DFT results

Crystal, Space group, Case, Functional, Remark, Result, measured
TiMoN2, P4/mmm, -, DFT (PBEsol), without LO-TO splitting, highest zone-center phonon 519 cm⁻¹, -
In2AlSb3, C222_1, -, r2SCAN meta-GGA, -, formation energy -0.25 eV per atom, -
TiNbCN, R3m, in the unit cell of ZrNbCN, DFT (PBEsol), -, mean distance to the nearest neighbour 2.232 Å; mean distance from the Ti site to its 6 nearest neighbours 2.244 Å, -
orthorhombic antimony(III) selenide, Pnma, +3% (100) biaxial strain, MACE-MPA-0+D3(BJ) (machine-learned potential), -, "energy relative to the unstrained cell 8.624 meV/atom; mean in-plane stress, positive in tension 1.627 GPa", -
Hf2Si4CGe5, P3m1, -, DFT (PBE), -, density 6.292 g/cm³; mean distance to the nearest neighbour 2.343 Å; lattice constant a 3.275 Å; lattice constant c 24.00 Å; mean distance from the Hf site to its 4 nearest neighbours 2.814 Å, -
HgSnSeTe, Ima2, at 3 gigapascals, DFT (PBE), -, volume 26.5 Å³ per atom, -
LiCO2, P2_1/c, -, DFT (PBEsol), -, volume 9.3 Å³ per atom, -
KGdCr2O6, P4/mmm, -, DFT (PBE), -, lattice constant a 3.866 Å; lattice constant c 7.450 Å; density 5.911 g/cm³; mean distance to the nearest neighbour 2.045 Å; shortest distance from Cr to its first shell of neighbours 1.828 Å; longest distance from Cr to its first shell of neighbours 1.948 Å, -
hafnium germanate, I-4m2, -, WC, -, shear modulus (Hill average) 53.75 GPa; Young's modulus (Hill average) 146.3 GPa; elastic constant C11 314.5 GPa; elastic constant C12 95.55 GPa; elastic constant C13 133.3 GPa, -
B4N3P, Cm, -, DFT (PBEsol), -, electron effective mass 0.43 electron masses, -
ZnZrI6, R3, shear strain of +3% between the [11-20] and [1-100] directions, HSE06@PBE, -, calculated band gap 2.41 eV, -
MnFeNi2P2, Pmn2_1, -1% axial strain in the [100] direction, DFT (PBE), -, volume 11.1 Å³ per atom, -
Ga2BiAlO6, Cm, -, DFT (PBEsol), -, density 6.578 g/cm³; mean distance to the nearest neighbour 1.913 Å; lattice constant a 12.54 Å; lattice constant b 3.165 Å; lattice constant c 6.139 Å; β of the conventional cell 102.3 °, -
zinc-blende InAs, F-43m, -, DFT (PBEsol), -, volume 28.2 Å³ per atom, volume 27.79 Å³/atom (diffraction)
rock-salt CaS, Fm-3m, +0.75% biaxial strain in the (001) plane, DFT (PBE), -, density 2.546 g/cm³; mean distance to the nearest neighbour 2.846 Å; shortest distance from Ca to its first shell of neighbours 2.846 Å; longest distance from Ca to its first shell of neighbours 2.875 Å; strain normal to the (001) plane -0.281 %, "unstrained CaS (cubic, Fm-3m): density 2.61 g/cm³ (theoretical density)"
PtNiSi4, R-3m, -, DFT (PBE), -, density of states within about 0.4 eV of the Fermi level 0.271 states/eV per atom, -